First-principles data

Calculations on Al2CS (I-42d) with DD-r2SCANH yield a calculated minimum direct energy gap of 2.893 eV. With HSE06, we obtain for the yttrium niobium selenide YNbSe4 (No. 88) a calculated minimum direct energy gap of 1.140 eV. Calculations on CsHF (No. 12) (-1.5% uniaxial strain along [100]) with CAM-B3LYP yield a calculated minimum direct energy gap of 10.35 eV. Calculations on the rubidium magnesium silver telluride RbMgAgTe2 (No. 119) (on the lattice of CsMgAgTe2) with r2SCAN0 yield a calculated minimum direct energy gap of 3.202 eV. Calculations on CsAcSeTe (No. 160) (-1.6% uniaxial strain along [0001]) with HSE06 yield a calculated minimum direct energy gap of 3.069 eV, a strain energy of 1.182 meV atom⁻¹ and a uniaxial stress (tension positive) of -0.553 GPa. With WC, we obtain for AlB2N3 (No. 44) (at 6 GPa) a calculated minimum direct energy gap of 3.237 eV. Calculations on Rb2SCl6 (No. 225) with PBEsol yield a calculated minimum direct energy gap of 2.349 eV. Calculations on the lead scandium oxide Pb3Sc4O9 (No. 148) (on the lattice of Ba3Sc4O9) with HSE06 yield a calculated minimum direct energy gap of 3.428 eV. With WC, we obtain for Mg2CuGaS4 (I-42m) a calculated minimum direct energy gap of 1.493 eV. With r2SCAN, we obtain for TlNbOBr4 (C2) (+1.8% shear strain between [010] and [100]) a calculated minimum direct energy gap of 1.585 eV. Calculations on ordered SrTe0.25Se0.75 (No. 123) with r2SCAN yield a calculated minimum direct energy gap of 2.388 eV. Calculations on SrLu2O4 (Fd-3m) (on the lattice of CaLu2O4) with HSE06 yield a calculated minimum direct energy gap of 5.463 eV. Calculations on SO2 (P212121) (at 8 GPa) with B3LYP yield a calculated minimum direct energy gap of 4.040 eV. As measured, Zn2TiO4 (cubic inverse spinel, Fd-3m) has an optical gap of 3.44 eV (direct Tauc plot, phase assigned within multiphase powder, diffuse reflectance Tauc plot). Calculations on Zn2TiO4 (zinc orthotitanate) (No. 164) with CAM-B3LYP yield a calculated minimum direct energy gap of 7.916 eV. Measurements on SrS (NaCl type, Fm-3m) find a smallest direct gap of 4.83 eV (single crystal, 2 K, direct gap at X point). Calculations on SrS (strontium sulfide) (No. 160) with r2SCAN yield a calculated minimum direct energy gap of 3.465 eV. In the lab, unstrained SiO2 (P42/mnm) shows an optical gap of 8.75 eV (single crystal, 290 K, optical absorption threshold). Calculations on SiO2 (silica) (No. 122) (+1% uniaxial strain along [110]) with SCAN+rVV10 yield a calculated minimum direct energy gap of 6.421 eV. When BN (hexagonal (h-BN), P63/mmc) is measured, the smallest direct gap is 6.45 eV (film, doped, 300 K, photocurrent excitation spectroscopy). Calculations on cubic boron nitride (+3.6% uniaxial strain along [111]) with DD-RSH-CAM yield a calculated minimum direct energy gap of 10.45 eV. With PBEsol, we obtain for alpha-lithium boron nitride a calculated minimum direct energy gap of 3.926 eV. Calculations on SrCaNCl (P63mc) with HSE06 yield a calculated minimum direct energy gap of 3.346 eV. Calculations on RbHS (P21/m) (+1.5% biaxial strain in the (010) plane) with HSE06 yield a calculated minimum direct energy gap of 4.191 eV. With HSE06, we obtain for Cs2CaI3Cl (No. 71) a calculated minimum direct energy gap of 5.132 eV. Calculations on ordered Cd0.2Hg0.8S0.2Te0.8 (No. 44) (on the lattice of MgHg4STe4) with HSE06 yield a calculated minimum direct energy gap of 0.157 eV. With r2SCAN+D3(BJ), we obtain for HfSSe (P3m1) a calculated minimum direct energy gap of 1.343 eV. With HSE06, we obtain for SnGe6Si (I-4) (+1% biaxial strain in the (001) plane) a calculated minimum direct energy gap of 0.612 eV, a strain energy of 1.956 meV atom⁻¹ and an average in-plane normal stress (+ tensile, − compressive) of 1.289 GPa. Calculations on HgGa4As4S (No. 160) with HISS yield a calculated minimum direct energy gap of 1.571 eV and a hole conductivity effective mass (directional harmonic mean) of 0.171 m₀. Measurements on unstrained CdSe (P63mc) find a band gap of 1.73 eV (bulk). Calculations on cadmoselite (cadmium selenide) (-1.5% uniaxial strain along [11-20]) with LDA yield a calculated minimum direct energy gap of 0.374 eV. Calculations on Rb5LiSOTe (No. 99) with MN12-SX yield a calculated minimum direct energy gap of 1.318 eV. Calculations on ordered GaP0.8Sb0.2 (No. 44) (-0.5% biaxial strain in the (100) plane) with DD-r2SCANH yield a calculated minimum direct energy gap of 1.535 eV. Calculations on ordered Mg0.2Cd0.4Zn0.4O (No. 160) (+2% biaxial strain in the (10-10) plane) with HSE06 yield a calculated minimum direct energy gap of 1.705 eV, a strain energy of 5.880 meV atom⁻¹ and an average in-plane normal stress (+ tensile, − compressive) of 3.497 GPa. With r2SCAN+D3(BJ), we obtain for ordered Cd0.25Hg0.25Zn0.5S (No. 160) (-3% uniaxial strain along [11-20]) a calculated minimum direct energy gap of 0.977 eV. Calculations on Rb2LiYBr6 elpasolite with WC yield a calculated minimum direct energy gap of 4.025 eV. Calculations on PtS2Cl6 (No. 2) (at 6 GPa) with DD-PBE0 yield a calculated minimum direct energy gap of 3.072 eV.